Computed values

When TiGaO$_3$ (R3c) is calculated with PET-OMat-S (machine-learned potential), the V/N is 10.6 Å^3/atom.
We ran optB88-vdW on In$_2$GaYN$_4$ (Pm) (pressure: 1.5 GPa) and found that its V/N is 15.4 Å^3/atom.
We ran PET-OMat-S (machine-learned potential) on Ti3Pt3Ga2B (Amm2) and found that its V/N is 14.7 Å^3/atom.
When CoNiSi$_4$ (P4/mmm) (uniaxial strain ε = -1.5% along [100]) is calculated with GFN1-xTB (tight binding), the V/N is 14.1 Å^3/atom.
When Na$_2$TaNbO$_6$ (R3) is calculated with SevenNet-0 (machine-learned potential), the V/N is 12.4 Å^3/atom.
We ran DFT-PBEsol on Na$_2$KScF$_6$ (Fm$\bar{3}$m) and found that its V/N is 17.4 Å^3/atom.
We ran DFT (LDA) on ScB$_7$N$_8$ (Pmm2) and found that its V/N is 9.3 Å^3/atom.
When RuIr (P-6m2) (-2.4% biaxial strain in the (0001) plane) is calculated with DFT-PBE, the V/N is 13.7 Å^3/atom.
When VNiCu (Imm2) (uniaxial strain ε = +1.5% along [001]) is calculated with DFT-PBEsol, the V/N is 11.4 Å^3/atom.
When YScIn$_2$Al$_2$N$_6$ (P3m1) (uniaxial strain ε = +0.5% along [0001]) is calculated with PET-OMAD-S+D3(BJ) (machine-learned potential), the V/N is 11.0 Å^3/atom.
When GeTe (Fm-3m) is measured, the volume is 27.27 Å³/atom (diffraction). We ran DFT (LDA) on gamma-GeTe (Pnma) and found that its V/N is 25.5 Å^3/atom.
When BaSrZr$_2$O$_6$ (Cmmm) is calculated with DFT-PBEsol, the V/N is 14.2 Å^3/atom.
When Bi2FeAlO6 (P4/mmm) is calculated with PET-OMat-S (machine-learned potential), the V/N is 11.1 Å^3/atom.
When HfZr$_2$GeO$_8$ (Amm2) (pressure: 6 GPa) is calculated with PET-OMat-S+D3(BJ) (machine-learned potential), the V/N is 10.7 Å^3/atom.
We ran DFT-PBE on Co$_2$Al$_{13}$Ge (Amm2) and found that its V/N is 15.5 Å^3/atom.
When CdZn$_2$O$_3$ (Cm) is calculated with PBE+D3, the V/N is 13.6 Å^3/atom.
In the lab, PtAl2 (Fm-3m) shows a volume of 17.20 Å³/atom (diffraction). We ran DFT-PBEsol on CaF2-type PtAl$_2$ and found that its V/N is 17.1 Å^3/atom.
When NiPt (R$\bar{3}$m) is calculated with DFT (LDA), the V/N is 12.7 Å^3/atom.
When Pt$_6$GeSi$_2$ (P$\bar{6}$2m) (uniaxial strain ε = -2% along [11$\bar{2}$0]) is calculated with PET-OMat-S (machine-learned potential), the V/N is 15.3 Å^3/atom.
We ran PW91 on Zn$_4$PtSeTe$_4$ (P4mm) and found that its V/N is 24.5 Å^3/atom.
When SnAl$_2$ZrO$_6$ (R32) (pressure: 4.5 GPa) is calculated with DFT-PBEsol, the V/N is 10.0 Å^3/atom.
We ran DFT-PBEsol on WSiC$_2$ (P3m1) and found that its V/N is 11.4 Å^3/atom.
We ran MACE-MPA-0 (machine-learned potential) on Pd$_3$Ni$_3$Cd$_2$N$_2$ (P4mm) (remark: doubtful: it relaxed to a cell whose proportions differ from the given one's by over 8%) and found that its V/N is 13.4 Å^3/atom.
Experiment gives VO (Fm-3m) a volume of 8.74 Å³/atom (diffraction). When rock-salt VO is calculated with r²SCAN+rVV10, the V/N is 9.0 Å^3/atom.